Computed values

DFT (PBEsol) gives Al4N3P [P3m1] (at 6 GPa) a volume of 12.0 Å^3/atom.

PBEsol+D3(BJ) gives BS [P-3m1] a volume of 13.1 Å^3/atom.

hybrid DFT (HSE06) predicts that hexagonal HfB2 has a volume of 9.9 Å^3/atom. Experiment gives HfB2 (P6/mmm) a volume of 9.90 Å³/atom (diffraction).

DFT-LDA gives AlB3As4 [R3m] (at 4 GPa) a volume of 14.8 Å^3/atom.

DFT (PBEsol) predicts that ordered W0.5Mo0.5Si2 [P4/nmm] has a volume of 13.3 Å^3/atom.

r2SCAN+SOC gives Ga5IrTi3 [P-62m] a volume of 15.7 Å^3/atom.

DFT (r2SCAN) gives BaSrCaF6 [Imm2] a volume of 16.4 Å^3/atom.

PBEsol+U gives LuIr [P63/mmc] a volume of 21.2 Å^3/atom. As measured, LuIr (Pm-3m) has a volume of 18.50 Å³/atom (diffraction).

MACE-MPA-0 (machine-learned potential) predicts that CuNiTi [I4mm] has a volume of 13.1 Å^3/atom.

WC gives Cu4AuHf [F-43m] a volume of 13.5 Å^3/atom.

DFT (PBEsol) gives La2GeCN4F2 [C2/m] a volume of 14.3 Å^3/atom.

DFT (r2SCAN) predicts that AlZnCa [P-62m] has a volume of 21.2 Å^3/atom.

SevenNet-l3i5 (machine-learned potential) gives Zr2LaCaO6 [R32] a volume of 14.0 Å^3/atom.

DFT (r2SCAN) gives SrCa3S4 [P4/mmm] a volume of 24.4 Å^3/atom.

CHGNet 0.3.0 (machine-learned potential) predicts that Pt10TaHf [C2/m] (-3% biaxial strain in the (001) plane) has a volume of 15.9 Å^3/atom.

PET-OMat-S (machine-learned potential) predicts that half-Heusler ZrNiGe [F-43m] has a volume of 16.9 Å^3/atom.